When ZnAl2O4 spinel [Fd-3m] (+3.6% biaxial strain in the (111) plane, other dimensions held) is calculated with r²SCAN, the conduction-band effective mass is 0.34 m₀.
We ran HSE06+BSE on InNbP2O8 [C2/m] (at 3 GPa) and found that its Eb (lowest direct exciton) is 0.621 eV and its EX (lowest bright state) is 1.868 eV.
We ran HSE on rhombohedral InSb [R3m] (fixed BiSb cell) and found that its density of states N(E) averaged over approximately EF ± 0.2 eV is 0.596 states/eV per atom and its average electron speed at the Fermi level is 10.22 10⁵ m/s.
We ran EAM (force field) on monoclinic Fe2Pt3Pd7 [C2/m] and found that its average volume per atom is 14 Å³/atom.
We ran SevenNet-l3i5+D3(BJ) (machine-learned potential) on monoclinic In2Ga4SeS5 [Cm] and found that its heat of formation is -0.6 eV/atom.
When rhombohedral Lu6TeO12 [R-3] is calculated with r²SCAN, the directional harmonic mean hole mass ⟨1/mh*⟩⁻¹ is 2.149 m₀, the modulus of rigidity (Hill average) is 79.54 GPa, the Young's modulus E in the Hill approximation is 204.5 GPa, the elastic tensor component C11 is 254.6 GPa and the elastic tensor component C12 is 123.7 GPa.
When hexagonal LiICl2 [P63/mmc] (at 2 GPa) is calculated with HSE, the calculated min. direct gap is 1.774 eV, the directional harmonic mean hole mass ⟨1/mh*⟩⁻¹ is 0.795 m₀ and the median energy of optical transitions is 9.107 eV.
We ran GGA-PBEsol on tetragonal ordered Cd0.5Zn0.5O [I41/amd] (at 2.5 GPa) and found that its density of states N(E) averaged over approximately EF ± 0.2 eV is 0.114 states/eV per atom.
We ran HSE on orthorhombic Sr3GeO [Pnma] (uniaxially strained by -2.4% along [010]) (remark: doubtful: the k-mesh, or the interpolation on it, may be too coarse) and found that its calculated energy gap is 0.8 eV.
We ran HSE on cubic V4RhPt [F-43m] and found that its calculated energy gap is 0.0 eV.
When orthorhombic PdGe is calculated with SevenNet-0 (machine-learned potential), the average volume per atom is 17 Å³/atom. When it is measured, the volume is 15.75 Å³/atom (diffraction).
We ran PET-OMAD-S (machine-learned potential) on monoclinic GaAl7N2As6 [Pm] and found that its heat of formation is -0.4 eV/atom.
We ran SCAN+rVV10 on tetragonal WFe2Ni5 [I4/mmm] and found that its density of states N(E) averaged over approximately EF ± 0.2 eV is 0.631 states/eV per atom, its spin polarisation of the electronic states near the Fermi level is -50.73 % and its largest on-site spin moment is 2.640 μB.
We ran GGA-PBEsol on trigonal Fe5Sn [P-3m1] (ε_biax = -4.5% in the (0001) plane) (remark: doubtful) and found that its strain energy is 64.12 meV atom⁻¹.
We ran MS-B86bl on tetragonal CoPd4In5 [P4/mmm] (remark: doubtful: it includes the strain energy of another functional's geometry) and found that its heat of formation is -0.4 eV/atom.
When TiMoTaC3 [P3m1] (-1% uniaxial strain along [0001]) is calculated with r²SCAN, the average volume per atom is 11 Å³/atom.
We ran HSE on trigonal Co2Al2Ge [P-3m1] and found that its density of states N(E) averaged over approximately EF ± 0.2 eV is 0.399 states/eV per atom.
When Co2AgCu2In [P3m1] is calculated with GGA-PBEsol, the heat of formation is 0.3 eV/atom.
When monoclinic ordered Zr0.5Ti0.5Se2 [P2/m] is calculated with vdW-DF3-opt2, the density of states N(E) averaged over approximately EF ± 0.2 eV is 0.223 states/eV per atom.
We ran r²SCAN on tetragonal ordered Mg0.5Zn1.5La [P4/mmm] (sheared by +1.5% between the [110] and [001] axes) and found that its calculated energy gap is 0.0 eV.
When tetragonal CaTiO3 (uniaxially strained by +1.5% along [110]) is calculated with GW (G0W0@HSE06), the calculated energy gap is 4.3 eV. As measured, unstrained CaTiO3 (Pnma) has a band gap of 3.4 eV.
We ran rev-vdW-DF2 on MnPd5As [P4/mmm] (spins up-up-down) and found that its density of states N(E) averaged over approximately EF ± 0.4 eV is 0.427 states/eV per atom, its spin polarisation of the electronic states near the Fermi level is 10.47 % and its largest on-site spin moment is 4.008 μB.
When orthorhombic ordered Mg1.5Zn0.5Au [Cmmm] (uniaxially strained by -1% along [010]) is calculated with TM (remark: doubtful: the k-mesh, or the interpolation on it, may be too coarse), the density of states N(E) averaged over approximately EF ± 0.2 eV is 0.261 states/eV per atom.
We ran DFT-LDA on MnAlGe [Pmmn] (spins up-down-up-down) (remark: doubtful) and found that its energy difference ΔE with respect to the FM-initialised solution is 73.34 meV per Mn atom.